olivine-type NaGdGeO4: calculated and measured properties

Net moment. Calculations give 0 μB/atom with r2SCAN and 1 μB/atom with PBE+U. In the lab it is 1.01 μB (saturation moment per atom, polycrystal, in a saturating field, 0.4 K, saturation magnetisation in fields up to 7 T).